Simulation summary

Calculations on the aluminum gallium nitride AlGa3N4 [Pmm2] with DFT (PBEsol) yield a softest optical mode frequency at q = 0 (negative if unstable) of 146.8 cm⁻¹, an average high-frequency dielectric constant of 5.570 and a direction-averaged n(0) of 2.360.
Calculations on PbGeAs2 [I-42d] with HSE06 hybrid DFT (remark: without LO-TO splitting) yield a highest optical phonon frequency at Γ of 278 cm⁻¹.
Calculations on LaAgZnAl2 [Imm2] with PET-MAD-S 1.6 (machine-learned potential) yield an E_f of -0.44 eV per atom.
With r2SCAN meta-GGA, we obtain for the lithium vanadium osmium germanide LiVOsGe [F-43m] a ρ of 10.19 g cm⁻³, a mean nearest-neighbour distance of 2.570 angstrom, a lattice parameter a of 5.936 angstrom and a mean Ge-site bond distance (CN = 8) of 2.570 angstrom.
Calculations on α-Bi2O3 (10 GPa) with DFT (PBEsol) yield an atomic volume of 14.6 Å³/atom. As measured, Bi2O3 (P21/c) at ambient pressure has a volume of 16.47 Å³/atom (diffraction).
With PET-MAD-S 1.6 (machine-learned potential), we obtain for InGa3As3N [Pm] (+1.2% uniaxial strain along [001]) a softest optical mode frequency at q = 0 (negative if unstable) of 60.80 cm⁻¹.
Calculations on intermetallic Hf2Cr3Pt [R-3m] with MS2 yield a density of states within about 0.2 eV of the Fermi energy of 1.178 states/eV per atom.
Calculations on CuAu-ordered CuInS2 [P-4m2] (-1.5% biaxial strain in the (110) plane) with BEEF-vdW yield a softest optical mode frequency at q = 0 (negative if unstable) of 63.67 cm⁻¹.
With rev-vdW-DF2, we obtain for Li2InAlS2Se2 [P1] a computed E_gap of 2.26 eV.
Calculations on intermetallic LiTaPtCd [F-43m] with HSE12s yield an atomic volume of 15.7 Å³/atom.
Calculations on the aluminum gallium oxide Al3GaO4 [P1] (uniaxial strain ε = +2.4% along [001]) with r2SCAN meta-GGA yield an energy relative to the unstrained structure of 3.593 meV atom⁻¹ and a uniaxial stress (+ tensile, − compressive) of 3.256 GPa.
Calculations on the scandium aluminum nitride Sc3Al2N5 [R-3m] with r2SCAN+rVV10 yield an E_f of -1.89 eV per atom.